Calculated properties

* Sn<sub>2</sub>AlLiO<sub>6</sub> (R3), neutral vacancy on the lithium sublattice, 40-atom host supercell: DFT-PBEsol mean outward shift of the defect site's first shell of neighbours 0.093 Å, largest shift of a host atom 0.117 Å
* Ca2TiSnO6 (P4/mmm): DFT (LDA) (remark: doubtful: it includes the strain energy of another functional's geometry) formation energy -2.93 eV/atom
* Ta<sub>3</sub>Ti<sub>3</sub>C<sub>4</sub>Si<sub>2</sub> (P3m1), neutral vacancy on the tantalum sublattice (site 1 of 3), 48-atom host supercell, chemical potentials taken from the elemental phases: DFT-PBE formation energy 2.56 eV
* (001)-oriented Ni<sub>2</sub>Ge surface (Pnma), 3.6 Å thick film: DFT-PBE surface energy 1.46 J/m2
* tetradymite-type Bi<sub>2</sub>Se<sub>2</sub>Te: HSE03 theoretical widest gap near the Fermi level 0.878 eV, theoretical gap between filled and empty levels 0.878 eV; vs experiment: Bi2Se2Te (alloy, R-3m): band gap 0.25 eV (ARPES at 10-80 K)
* HfSnTeS3 (Pm): LAK (remark: doubtful: it includes the strain energy of another functional's geometry) formation energy -0.94 eV/atom
* Sn4As3 (R-3m): DFT-r2SCAN (remark: doubtful) density of states within about 0.2 eV of the Fermi level 0.329 states/eV per atom
* ordered W<sub>0.5</sub>Mo<sub>0.5</sub>N (Pmm2): DFT-PBEsol density of states within about 0.4 eV of the Fermi level 0.526 states/eV per atom
* CaNaHSiO<sub>4</sub> (P2<sub>1</sub>), substitutional magnesium impurity at the sodium site, 1 out of 4: DFT-PBE (remark: doubtful: it includes the strain energy of another functional's geometry) substitution energy 2.10 eV
* CsRb (Pm-3m): DFT (LDA) volume 72.1 Å³/atom
* CoHfSi, (110) surface slab, ~8 Å thick, indexed on the ordered crystal's axes, outermost Co replaced by Pt: DFT-PBE work function 4.26 eV
* TiHf<sub>2</sub>C<sub>3</sub> (P-3m1): DFT-PBE density of states within about 0.2 eV of the Fermi level 0.144 states/eV per atom